formula  symmetry  system  method  remark  calculated band-gap energy [eV]  lab value
CaSrTi2O6  I-42m  at 4 GPa  DD-r²SCANH  -  3.99  -
LiAcFeH6  P3m1, no. 156  -  mBEEF  -  1.65  -
Cs5AuO2Se  P4/mmm, no. 123  on the lattice of Cs5AuO2Te  GGA-PBEsol  -  1.21  -
Na3In3Ga2N6  P-6, no. 174  -  HSE06 hybrid DFT  -  0.00  -
Sc6CuTeSe  P-62c, no. 190  -  GGA-PBEsol  -  0.00  -
Li2Ta2SeTe3  P3m1  -  DD-r²SCANH  -  0.95  -
ZnCdHg4S2Se4  Cm, no. 8  -  HSE06 hybrid DFT  -  0.67  -
rock-salt zinc oxide  Fm-3m, no. 225  -1% uniaxial strain along [111]  HSEsol  -  2.65  unstrained ZnO (P63mc): band gap 3.37 eV (powder, 10 K, photoluminescence)
CdSnGe2P3As  P1, no. 1  -  HSE06 hybrid DFT  -  0.00  -
Nb3VS6Se2  P3m1, no. 156  -  DFT-LDA  -  0.00  -
Ag3Zn2F7  I4/mmm  at 4 GPa  r2SCAN meta-GGA  -  1.60  -
FeCuSi  P63/mmc, no. 194  -  r2SCAN meta-GGA  not the ground state  0.00  -
PdAgSn6  P-1  -  GGA-PBEsol  -  0.00  -
NbW4CrN6  P-6m2  spins ferromagnetic  HSE06 hybrid DFT  -  0.00  -
Bi2Ge2O7  Fd-3m, no. 227  -  r2SCAN meta-GGA  -  2.86  -
chloranil (C6Cl4O2)  -  +3% biaxial strain in the (001) plane  SCAN0  -  3.49  -